{"compound": "Co₃MnS₄", "space_group": "Pm, no. 6", "method": "r²SCAN", "volume [Å³/atom]": 18.8}
{"compound": "BCN", "space_group": "P3m1, no. 156", "method": "r²SCAN", "theoretical least direct gap [eV]": 6.62}
{"compound": "TaIrSi", "space_group": "Pnma, no. 62", "method": "GGA-PBE", "shear modulus [GPa]": 125.9, "Young's modulus [GPa]": 325}
{"compound": "Rb₂FeF₄", "space_group": "I4/mmm, no. 139", "method": "GGA-PBEsol", "net moment [μB/atom]": 0.00}
{"compound": "Na2AuO2", "space_group": "Ibam", "method": "HSE06+D3", "theoretical band gap [eV]": 0.00}
{"compound": "CsTlF2", "space_group": "Fd-3m", "method": "PBE0", "net moment [μB/atom]": 0.00}
{"compound": "KCrF3", "space_group": "I4/mcm", "method": "r²SCAN+U", "largest atomic moment [μB]": 3.10, "magnetisation [T]": 0.00, "lead of parallel spins over the best other order [meV per magnetic atom]": -3, "expt.": "KCrF3 (monoclinic perovskite (I112/m), C2/m): ordered moment = 3.34 μB (for Cr, 10 K, neutron powder diffraction)"}
{"compound": "trinickel tellurate", "space_group": "R3, no. 146", "method": "r²SCAN+U", "density [g/cm³]": 6.36, "energy above competing phases [meV/atom]": -39}